With TM, we obtain for cubic Pd7Li in Fm-3m a V/N of 14.4 Å3/atom.
Calculations on Zn5Cu4 in I4/mmm (at 12 GPa) with HSEsol yield a V/N of 11.7 Å3/atom.
Calculations on rhombohedral CdSnAsSb in R3m with PET-OMat-S (machine-learned potential) yield a V/N of 33.0 Å3/atom.
Calculations on orthorhombic Pb2SnS3 in Imm2 with optB86b-vdW yield a V/N of 25.7 Å3/atom.
Calculations on orthorhombic cobalt phosphosulfide (CoPS) in Pmn21 with HSE12s yield a V/N of 13.5 Å3/atom.
With DFT-r2SCAN, we obtain for tetragonal Y2MoO2 in I4/mmm (remark: not the ground state) a V/N of 18.9 Å3/atom.
Calculations on monoclinic Zr2S3Se in Pm with r2SCAN+rVV10 yield a V/N of 23.6 Å3/atom.
With DFT-PBEsol, we obtain for w-BN in P63mc (-2.4% uniaxial strain along [11-20]) a V/N of 5.8 Å3/atom. When unstrained BN (F-43m) is measured, the volume is 5.91 Å³/atom (diffraction).